Q: What does PET-OMat-S (machine-learned potential) give for In3BP4 in Amm2 (remark: without LO-TO splitting)?
A: The highest zone-center phonon is 597 cm-1.

Task: estimate the DFT-PBEsol result for CoIrScO6 in P312 (on the lattice of LaIrCoO6) (remark: without LO-TO splitting).
Answer: highest zone-center phonon 593 cm-1

Q: What does DFT-PBEsol give for VAu3Se4 in P-43m (remark: without LO-TO splitting)?
A: The highest zone-center phonon is 282 cm-1.

Q: What does DFT-PBEsol give for InNaGeF6 in P312 (remark: without LO-TO splitting)?
A: The highest zone-center phonon is 563 cm-1.

Task: estimate the DFT-PBEsol result for scandium oxide in C2/m (remark: without LO-TO splitting).
Answer: highest zone-center phonon 665 cm-1
Experiment gives Sc2O3 (Ia-3) a highest zone-centre phonon of 669 cm⁻¹ (powder, Raman).

Q: What does rVV10 give for laitakarite (Bi4Se3) (-4.5% uniaxial strain along [1-100]) (remark: without LO-TO splitting)?
A: The highest zone-center phonon is 157 cm-1.

Task: estimate the DFT-PBEsol result for Cu2LaAsP in I4mm (remark: without LO-TO splitting).
Answer: highest zone-center phonon 284 cm-1

Q: What does r²SCAN+D3(BJ) give for GaBiSb2S6 in R3m (on the lattice of BiInSb2S6) (remark: without LO-TO splitting)?
A: The highest zone-center phonon is 287 cm-1.

Task: estimate the hybrid DFT (HSE06) result for AlCu2Hf in Fm-3m (on the lattice of TiCu2Al) (remark: without LO-TO splitting).
Answer: highest zone-center phonon 306 cm-1

Task: estimate the DFT-PBEsol result for Al3AgAs2Te2 in P-4m2 (-0.8% biaxial strain in the (100) plane) (remark: without LO-TO splitting).
Answer: highest zone-center phonon 371 cm-1

Q: What does DFT (r2SCAN) give for ordered Cd0.25Hg0.25Zn0.5Se in P3m1 (at 6 GPa) (remark: without LO-TO splitting)?
A: The highest zone-center phonon is 255 cm-1.

Q: What does PET-OMat-S (machine-learned potential) give for RuMnTi2 in Fm-3m (remark: without LO-TO splitting)?
A: The highest zone-center phonon is 273 cm-1.

Task: estimate the vdW-DF result for Bi4AuIn3 in I-42m (remark: without LO-TO splitting).
Answer: highest zone-center phonon 126 cm-1

Q: What does SOGGA give for FeMgO2 in P4/mmm (remark: without LO-TO splitting)?
A: The highest zone-center phonon is 458 cm-1.

Q: What does DFT (r2SCAN) give for diamond cubic tin (+3% biaxial strain in the (001) plane) (remark: without LO-TO splitting)?
A: The highest zone-center phonon is 181 cm-1.
Measurements on Sn (diamond cubic (alpha-Sn), Fd-3m) find a highest zone-centre phonon of 198 cm⁻¹ (film, 300 K, Raman spectroscopy).

Q: What does DFT (r2SCAN) give for ordered In0.2Al0.8P0.8Sb0.2 in R3m (remark: without LO-TO splitting)?
A: The highest zone-center phonon is 465 cm-1.